DFT results

Fe₂Pd (Cmmm, no. 65) | PBEsol+DMFT | highest long-lived on-site d-electron moment in the paramagnetic (PM) phase: 2.427 Bohr magnetons | largest instantaneous d-shell magnetic moment: 2.701 Bohr magnetons
K₂Na₂SSe (P4mm, no. 99) | LDA | calculated E_gap: 2.23 eV
Ba₂AgCuSb₂ (P6̄m2, no. 187) | HSE06 | elastic stiffness c13: 21.57 GPa | elastic stiffness c33: 60.23 GPa | elastic stiffness c44: 26.85 GPa | νH: 0.221 | longitudinal wave speed cL in a polycrystal: 3.655 km/s | transverse elastic wave velocity in the polycrystal: 2.188 km/s
LaCu₅ (F4̄3m, no. 216) | rSCAN | atomic volume: 15.3 Å³ per atom
PtIr₃Ge₂Si₂ (Amm2, no. 38) | PBEsol | frequency of the lowest Γ-point optical mode (negative values denote imaginary frequencies): 52.37 1/cm
V₂IrC (R3m, no. 160) | PET-OMat-S (machine-learned potential) | formation enthalpy: -0.56 eV per atom
RbMgCsF₄ (I4mm, no. 107), keeping the RbMgTlF₄ lattice | HSE06 | calculated E_gap: 8.59 eV
Mg₄Nb₂Pd₃Au₃ (I4/mmm, no. 139) | HSE06 | density of states within about 0.4 eV of the Fermi energy: 0.422 states/eV per atom
rhombohedral BaTiO3 (R3m) | r2SCAN | calculated E_gap: 2.72 eV [measured: BaTiO3 (tetragonal, P4mm): band gap = 3.2 eV (approximate)]
LaOBr (P4/nmm, no. 129) | r2SCAN+D3(BJ)-ATM | atomic volume: 21.4 Å³ per atom [measured: volume = 21.31 Å³/atom (diffraction)]
IrNiCu (I4mm) | r2SCAN (remark: without LO-TO splitting) | ω_max(Γ): 264 1/cm
Rb₂BeO₂ (Ibam, no. 72) | BEEF-vdW | GH: 10.11 GPa | VRH Young's modulus: 26.58 GPa | νH: 0.315 | longitudinal wave speed cL in a polycrystal: 3.131 km/s | transverse elastic wave velocity in the polycrystal: 1.628 km/s
GaAlSb₂ (R3m, no. 160), pressurized to 4 GPa | HSE12s | calculated minimum vertical band gap: 1.326 eV
stannite Cu₂MnSnSe₄, (001) in-plane biaxial strain of -1% | r2SCAN | atomic volume: 23.5 Å³ per atom
NbGeAs (P4/nmm, no. 129) | PBEsol | formation enthalpy: -0.53 eV per atom
Ag2HgGeS3Te (Cm) | PBEsol | frequency of the lowest Γ-point optical mode (negative values denote imaginary frequencies): 21.78 1/cm
VIr₅ (Cmmm, no. 65) | MACE-MPA-0 (machine-learned potential) | GH: 210.8 GPa | VRH Young's modulus: 532.4 GPa | νH: 0.263 | longitudinal wave speed cL in a polycrystal: 5.778 km/s | transverse elastic wave velocity in the polycrystal: 3.277 km/s | Debye temperature ΘD from the average sound velocity: 447.3 K
MoGeO₂ (R3̄m, no. 166) | PBEsol | compression modulus: 159 GPa
Ca₃NF₃ (P2₁/m, no. 11) | PBEsol | frequency of the lowest Γ-point optical mode (negative values denote imaginary frequencies): 77.29 1/cm | mean high-frequency relative permittivity: 3.307 | directionally averaged long-wavelength refractive index: 1.819
Fr₂CuAgO₄ (Amm2, no. 38) | SCAN (remark: doubtful: it includes the strain energy of another functional's geometry) | formation enthalpy: -0.98 eV per atom
Rh₂Sn₃Pb (Fmm2, no. 42) | rev-vdW-DF2 | calculated E_gap: 0.00 eV
Ba₃In₂O₆ (I4/mmm, no. 139) | GW (G0W0 from HSE06) | calculated E_gap: 2.27 eV [measured: band gap = 2.8 eV (tetragonal, powder)]
TiVSi (P4/nmm, no. 129) | HSEsol | density of states within about 0.2 eV of the Fermi energy: 0.416 states/eV per atom
r-BN (R3m), +1.5% uniaxial strain along [11-20] | rev-vdW-DF2 | E_strain: 5.017 meV per atom | uniaxial stress (tension positive): 12.23 GPa